Simulation summary

The (100) face of AlAs₃Ga₂ (space group Imm2, No. 44) (6.0 Å thick film) was studied in DFT (LDA), where its electron affinity equals 5.08 eV.
Within DFT (PBEsol), Ru-site Pt in IrRu (space group R3̄m, No. 166) (sublattice concentration 1/16) is found to have a substitution energy of -0.01 eV.
Within DFT (PBE), GaAlSb2 (space group Cm) is found to have a volume of 23.8 Å³ per atom.
CoCuNi (space group Imm2, No. 44) was studied in optB88-vdW, where its energy of formation equals 0.09 eV per atom.
In experiments on IrAl (Pm-3m), a = 2.983 Å (powder). B2 IrAl (space group Pm-3m) was studied in DFT (r2SCAN), where its lattice constant a equals 2.995 Å.
The (001) face of natroxalate (CNaO₂) (20.8 Å thick film) was studied in hybrid DFT (HSE06), where its computed band gap equals 0.00 eV.
Within DFT (r2SCAN), Ca-site La in BiCa₂NbO₆ (space group Amm2, No. 38) (sublattice concentration 1/8) is found to have a mean distance from the doped site to its 5 nearest neighbours of 2.372 Å and a change in volume per atom of 2.497 %.
Within DFT (PBEsol), a neutral Se vacancy (next to 3 W) in a sheet of NbS₃Se₃W₂ (27-site supercell) is found to have a height between the outermost atoms of 3.464 Å, a mean outward shift of the defect site's first shell of neighbours of -0.053 Å and a largest shift of a host atom of 0.147 Å.